Calculated properties

Formula & Symmetry & Case & experimental value & Functional & Remark & Result \\
\hline
full-Heusler MnCo$_{2}$Al & - & - & - & MACE-MPA-0 (machine-learned potential) & - & atomic volume 11.7 Å3/atom \\
rhombohedral Ti$_{4}$WC$_{4}$N & R$\bar{3}$m, No. 166 & - & - & LDA & doubtful: it includes the strain energy of another functional's geometry & ΔH$_{f}$ -1.12 eV/atom \\
cubic MnAg$_{3}$ & Pm$\bar{3}$m, No. 221 & - & - & PBEsol & not the ground state & ΔH$_{f}$ 0.24 eV/atom \\
NbCu & P4/mmm & - & - & MACE-MPA-0 (machine-learned potential) & without LO-TO splitting & ω$_{max}$(Γ) 216 cm⁻¹ \\
hexagonal Mg$_{2}$ZnBN$_{3}$ & P6$_{3}$/mmc, No. 194 & - & - & PBEsol & doubtful & ⟨ε$_{∞}$⟩ 5.062; n$_{avg}$ (long-wavelength limit, mean over directions) 2.250 \\
monoclinic hafnium tetrachloride & P2/c, No. 13 & +2% biaxial strain in the (001) plane & unstrained HfCl4 (P2/c): volume = 27.35 Å³/atom (diffraction) & rVV10 & - & atomic volume 27.5 Å3/atom \\
monoclinic ordered CdTe$_{0.5}$S$_{0.25}$Se$_{0.25}$ & Cm, No. 8 & - & - & sX-LDA & - & calculated lowest direct bandgap 1.026 eV; hole effective mass (harmonic mean over directions) 0.307 m0 \\
orthorhombic Sr$_{4}$AgCu$_{3}$ & Pmm2, No. 25 & - & - & PBEsol & - & average DOS within approximately ±0.2 eV of the Fermi level 0.552 states/eV per atom \\
tetragonal Zr$_{8}$In$_{4}$Cd$_{3}$Ga & I4/mmm, No. 139 & -1% uniaxial strain along [001] & - & r2SCAN & - & cell parameter a 6.305 Å; cell parameter along the c axis 17.11 Å; ρ 7.793 g/cm3; average nearest-neighbor distance 3.061 Å; minimum distance from In to its nearest neighbors 3.120 Å; largest In–ligand distance in the first coordination shell 3.153 Å \\
BaBi & P63/mmc & - & - & r2SCAN & - & cell parameter a 5.526 Å; cell parameter along the c axis 6.876 Å; ρ 6.324 g/cm3; average nearest-neighbor distance 3.531 Å \\
cubic CrAl & Pm$\bar{3}$m, No. 221 & - & - & r2SCAN & - & average DOS within approximately ±0.4 eV of the Fermi level 0.447 states/eV per atom; isotropic shear modulus μ (Hill approximation) 68.49 GPa; Young's modulus (Voigt–Reuss–Hill average) 169.6 GPa; maximum local spin moment 3.592 μ_B; Poisson's ratio (Hill) 0.238 \\
monoclinic lanthanum oxyorthosilicate & C2/c, No. 15 & - & - & HSE12s & - & calculated lowest direct bandgap 5.780 eV; hole effective mass (harmonic mean over directions) 1.909 m0 \\
Rb3ErV2O8 & P-3m1 & - & - & PBEsol & not the ground state & cell parameter a 5.951 Å; cell parameter along the c axis 7.793 Å; ρ 4.540 g/cm3; average nearest-neighbor distance 1.986 Å; minimum distance from Er to its nearest neighbors 2.231 Å; largest Er–ligand distance in the first coordination shell 2.231 Å \\
trigonal Mn$_{2}$Ga$_{3}$ & P$\bar{3}$m1, No. 164 & -3.6% biaxial strain in the (0001) plane & - & v2-sregTM & - & total magnetic moment per atom 0.69 μB/atom \\
K2NiF4-type C2S & - & - & - & PBEsol & - & elastic stiffness coefficient c$_{33}$ 313.2 GPa; elastic stiffness coefficient c$_{44}$ 105.5 GPa; Poisson's ratio (Hill) 0.235; longitudinal sound velocity v$_{l}$ (polycrystalline) 8.945 km s⁻¹; speed of sound (shear waves, polycrystal) 5.263 km s⁻¹; Debye temperature derived from elastic moduli 791.7 K \\
tetragonal PbGe$_{7}$ & P$\bar{4}$m2, No. 115 & - & - & GFN1-xTB (tight binding) & - & average DOS within approximately ±0.2 eV of the Fermi level 0.066 states/eV per atom; isotropic shear modulus μ (Hill approximation) 26.17 GPa; Young's modulus (Voigt–Reuss–Hill average) 69.16 GPa; elastic stiffness coefficient c$_{11}$ 101.5 GPa; elastic stiffness coefficient c$_{12}$ 39.82 GPa; elastic stiffness coefficient c$_{13}$ 51.08 GPa \\
hexagonal krypton & P6$_{3}$/mmc, No. 194 & - & Kr (Fm-3m): band gap = 11.59 eV & r2SCAN+D4 & - & calculated lowest direct bandgap 8.067 eV \\
orthorhombic ordered In$_{0.5}$Ga$_{0.25}$Al$_{0.25}$N & Amm2, No. 38 & - & - & AK13 & - & strong-absorption onset (α = 10 μm⁻¹) 2.992 eV; R at 589 nm 18.37 %; index of refraction n for 589 nm light 2.474; extinction coefficient κ (λ = 589 nm) 0.232; index of refraction n for 193 nm light 2.377; extinction coefficient κ (λ = 193 nm) 1.087 \\
triclinic C$_{5}$H$_{4}$N$_{2}$O$_{3}$S$_{2}$ & P$\bar{1}$, No. 2 & at 1.5 GPa & - & rVV10 & - & lowest ω$_{opt}$(Γ) (< 0 if imaginary) 71.70 cm⁻¹ \\
monoclinic Sr$_{2}$CdGeN & P2$_{1}$/m, No. 11 & - & - & rev-vdW-DF2 & doubtful: it includes the strain energy of another functional's geometry & ΔH$_{f}$ -0.54 eV/atom \\
L12 uranium trialuminide & - & - & density = 6.7 g/cm³ (AuCu3 type, X-ray density), a = 4.266 Å (AuCu3 type, made by interdiffusion of Al into U) & PBEsol & - & ρ 7.023 g/cm3; average nearest-neighbor distance 2.987 Å; cell parameter a 4.225 Å; average nearest-neighbor distance at the 12-coordinate Al site 2.987 Å \\
monoclinic BZO & P2$_{1}$/m, No. 11 & on the lattice of BaTiO3 & - & PBEsol & - & hole effective mass (harmonic mean over directions) 1.702 m0 \\
tetragonal SrAu$_{3}$Pb & P4/nmm, No. 129 & - & - & PBEsol & - & ΔH$_{f}$ -0.33 eV/atom \\
rhombohedral Sc$_{2}$Ti$_{2}$Ir$_{3}$ & R$\bar{3}$m, No. 166 & +3% uniaxial strain along [1-100] & - & vdW-DF & - & average DOS within approximately ±0.2 eV of the Fermi level 0.477 states/eV per atom \\
GaOBr & Pmmn & - & - & r2SCAN+D3(BJ) & - & ρ 5.209 g/cm3; average nearest-neighbor distance 2.117 Å; cell parameter a 3.382 Å; unit-cell edge length b 3.705 Å; cell parameter along the c axis 8.427 Å; average nearest-neighbor distance at the 4-coordinate Ga site 2.017 Å \\
MnNi3S4 & P-43m & - & - & PBEsol+DMFT & - & calculated bandgap 0.00 eV \\
rhombohedral zirconium(IV) nitride & R$\bar{3}$m, No. 166 & - & - & PBEsol & - & energy relative to the I$\bar{4}$3d phase 41.91 meV atom⁻¹ \\
PtZr3Se6Te2 & P3m1 & at 4.5 GPa & - & TASK & - & average DOS within approximately ±0.4 eV of the Fermi level 0.189 states/eV per atom \\
tetragonal Pd$_{5}$AgSe & P4/mmm, No. 123 & - & - & PBEsol & - & atomic volume 15.7 Å3/atom \\
Sn9Si2C & P3m1 & - & - & PBEsol+D3(BJ) & - & average DOS within approximately ±0.4 eV of the Fermi level 0.213 states/eV per atom \\
orthorhombic CH$_{4}$N$_{2}$Te & Pnma, No. 62 & - & - & evGW0@r2SCAN & - & calculated bandgap 5.00 eV \\
rhombohedral B$_{5}$PAs$_{3}$Sb & R3m, No. 160 & +1% biaxial strain in the (0001) plane, other dimensions held & - & PBEsol & - & electron effective mass 0.33 m0 \\